Simulation summary

| Crystal | Space group | System | observed | Method | Remark | Result |
|---|---|---|---|---|---|---|
| potassium ytterbium diselenide | P63/mmc, No. 194 | - | KYbSe2 (R-3m): volume 27.68 Å³/atom (293 K, diffraction) | SevenNet-0 (machine-learned potential) | doubtful: it relaxed to a cell whose proportions differ from the given one's by over 8% | volume 31.0 Å³/atom |
| Ga4TeSeS2 | P3m1, No. 156 | 2/2 superlattice | - | rev-vdW-DF2 | - | formation energy -0.54 eV/atom |
| Mo3Ta | P4/mmm, No. 123 | - | - | DFT (LDA) | doubtful: it includes the strain energy of another functional's geometry | formation energy -0.11 eV/atom |
| Ni2B | P63/mmc | - | - | PBEsol+DMFT | - | largest lasting moment of a d shell in the paramagnet 0.065 μB; largest instantaneous moment of a d shell 1.041 μB; mass enhancement of the quasiparticles 1.291 |
| HfSSe | - | free-standing 2D crystal, 2L, θ = 180°, Se atop S | - | PBE0@PBE | - | calculated smallest direct gap 3.254 eV |
| antiperovskite InTi3N | - | - | - | DFT-HSE06 | - | calculated band gap 0.00 eV |
| TiTaSi2 | Pmc21, No. 26 | 2/2 superlattice | - | WC | - | density of states within about 0.4 eV of the Fermi level 0.515 states/eV per atom |
| ZrCuSiAs-type ZnLaAsO | - | - | - | DFT-HSE06 | - | onset of strong absorption (10 per μm) 3.068 eV; reflectance at 589 nm 27.84 %; refractive index at 589 nm 3.234; extinction coefficient at 589 nm 0.003; refractive index at 193 nm 1.643; extinction coefficient at 193 nm 2.064 |
| PtPdNi2Si2 | P21/m, No. 11 | 2/2 superlattice | - | DFT-r2SCAN | - | formation energy -0.66 eV/atom |
| ZrSnSSe3 | Cm | - | - | BEEF-vdW | - | density of states within about 0.4 eV of the Fermi level 0.252 states/eV per atom |
| InAlK2Sb2 | Cm, No. 8 | 3/3 superlattice | - | DFT-HSE06 | - | hole mass (harmonic mean over directions) 0.458 m_e |
| Pd6TiHf | P4/mmm, No. 123 | 1/1 superlattice | - | TASK | - | density of states within about 0.4 eV of the Fermi level 0.636 states/eV per atom |
| RuWHf4 | P4/mmm, No. 123 | - | - | AM05 | doubtful: it includes the strain energy of another functional's geometry | formation energy -0.14 eV/atom |
| Ni2AuCuCo | P4mm, No. 99 | 1/1 superlattice | - | MACE-MPA-0 (machine-learned potential) | - | shear modulus (Hill average) 56.51 GPa; Young's modulus (Hill average) 151.4 GPa; Poisson's ratio (Hill average) 0.340; longitudinal speed of sound in a polycrystal 4.515 km/s; transverse speed of sound in a polycrystal 2.225 km/s; elastic Debye temperature 318.7 K |
| Ga2Mn2Se5 | - | free-standing 2D crystal | - | DFT-HSE06 | not the ground state | net magnetic moment 1.11 μB/atom |
| SrBaSb4 | P-1, No. 2 | 2/2 superlattice | - | MS-PBEl | doubtful: it includes the strain energy of another functional's geometry | formation energy -0.72 eV/atom |
| TlHfSc2 | P4/mmm, No. 123 | - | - | DFT (LDA) | doubtful: it includes the strain energy of another functional's geometry | formation energy -0.17 eV/atom |
| GaCoMn2 | F-43m, No. 216 | - | - | DFT-PBEsol | doubtful: two programs disagree under PBEsol | refractive index at 589 nm 4.317; extinction coefficient at 589 nm 4.129; extinction coefficient at 193 nm 1.698 |
| CrZnN2 | P63mc, No. 186 | - | - | WC | - | calculated band gap 0.00 eV |
| indium monosulfide | Pnnm, No. 58 | - | electron mass 0.4 m_e (orthorhombic) | PBEsol+D3(BJ) | - | mean electron effective mass 0.33 m_e |
| La2TeSO2 | Aem2, No. 39 | 2/2 superlattice | - | DFT-r2SCAN | - | density 6.040 g/cm³; mean distance to the nearest neighbour 2.422 Å; lattice constant a 6.174 Å; lattice constant b 13.66 Å; lattice constant c 6.121 Å; mean distance from S to its nearest neighbour 2.438 Å |
| Al4Co6NiFe | Pmmm, No. 47 | 2/2 superlattice | - | DFT-PBEsol | - | mean distance from Ni to its 8 nearest neighbours 2.402 Å |
| NaCl-type mercury sulfide | - | - | HgS (cinnabar, P3121): density 8.1 g/cm³ | DFT-r2SCAN | - | density 9.129 g/cm³; mean distance to the nearest neighbour 2.766 Å; lattice constant a 5.532 Å; mean distance from Hg to its 6 nearest neighbours 2.766 Å |
| Mo2NbZrSiGe | P21, No. 4 | 2/2 superlattice | - | r²SCAN+D3(BJ)-ATM | - | volume 16.3 Å³/atom |